PBEsol+SOC run on PdCr2Te6 (#162), at a pressure of 2 GPa finished: net moment = 0.55 μB/atom
r²SCAN run on CrAsSe (#29), all spins aligned parallel finished: net moment = 1.00 μB/atom
PBEsol run on nickel metaborate (NiB2O4) (#15), 90° spin spiral finished: net moment = 0.00 μB/atom
HSEsol run on GaMn6Ge (#123), +2% biaxial strain parallel to (100), zero out-of-plane strain finished: net moment = 1.01 μB/atom
HSE06 run on NiPt4Fe4 (#139) finished: net moment = 1.73 μB/atom
r²SCAN run on cubic perovskite strontium ferrate(IV), +2% biaxial strain parallel to (001), zero out-of-plane strain finished: net moment = 0.80 μB/atom; vs measured: unstrained SrFeO3 (Pm-3m): saturation moment per atom = 0.7 μB (in a saturating field, 4 K, pulsed-field magnetization along [111])
r²SCAN run on M-type GdTaO4 (C2/c) finished: net moment = 1.17 μB/atom; vs measured: saturation moment per atom = 1.147 μB (powder, saturating magnetisation at 2 K and 9 T)
MS0 run on V3MgN (#221) finished: net moment = 0.59 μB/atom
PBEsol run on Cu3Ni4 (#139) finished: net moment = 0.22 μB/atom
LDA run on L12 Fe3Ge finished: net moment = 1.40 μB/atom; vs measured: saturation moment per atom = 1.65 μB (cubic L1_2 (ε1), 0 K)
HISS run on Ni3Pt4Cr (#139), [001] axis strained by -3.6%, remaining dimensions unchanged finished: net moment = 0.96 μB/atom
r2SCAN-L run on Co2PtSc (#123) finished: net moment = 0.68 μB/atom
AM05+U run on neptunium trifluoride (NpF3) (#194) finished: net moment = 1.00 μB/atom
PBEsol run on KRbNaHoF6 (P4/nmm) finished: net moment = 0.40 μB/atom
PBEsol run on DyRu2BP (Cmcm), -1.5% biaxial strain in the (001) plane finished: net moment = 0.97 μB/atom
vdW-DF-C09 run on OsS2I12 (C2/m) finished: net moment = 0.13 μB/atom